Calculated properties

1. AlTaO4 (Cmmm): DFT (r2SCAN) mean atomic volume 10 Å^3/atom; vs experimental value: AlTaO4 (C2/m): volume = 11.73 Å³/atom (diffraction)
2. AlB2-type hafnium diboride (P6/mmm, No. 191), +0.8% axial strain in the [0001] direction: SCAN near-Fermi-level density of states (DOS, window half-width ≈ 0.2 eV) 0.096 states/eV per atom, ΔE vs. the undeformed cell 0.655 meV/atom, uniaxial stress (tension positive) 3.322 GPa
3. MgCdGe2O6 (R3, No. 146): SevenNet-l3i5+D3(BJ) (machine-learned potential) (remark: without LO-TO splitting) highest phonon wavenumber at q = 0 (without LO–TO splitting) 678 cm⁻¹
4. KLi6VO6 (R-3m, No. 166): PBE+U enthalpy of formation -2.2 eV atom⁻¹
5. LaBiAl2O6 (P42/mcm, No. 132): SevenNet-l3i5+D3(BJ) (machine-learned potential) mean atomic volume 11 Å^3/atom
6. SnGe2Si3N8 (C2, No. 5): PET-OMat-S (machine-learned potential) K0 200 GPa
7. CaPbSn2O6 (Amm2, No. 38): DFT (PBE) calculated energy gap 1.6 eV
8. In2GaAlN4 (Aem2): PET-OMAD-S (machine-learned potential) mean atomic volume 13 Å^3/atom